DFT results

When Ca3SiS in Imma is calculated with DFT-HSE06, the calculated bandgap is 1.09 eV.
We ran HSE06@PBE on TaAsO5 in Pnma (shear strain of +2.4% between the [100] and [001] directions) and found that its calculated bandgap is 4.90 eV.
We ran DFT-HSE06 on beta-indium monoselenide in P6_3/mmc and found that its calculated bandgap is 1.16 eV. When it is measured, the band gap is 1.34 eV (12 K, photoluminescence).
When Se5S in P1 (-1% uniaxial strain along [001]) is calculated with GW (G0W0 from PBE), the calculated bandgap is 1.76 eV.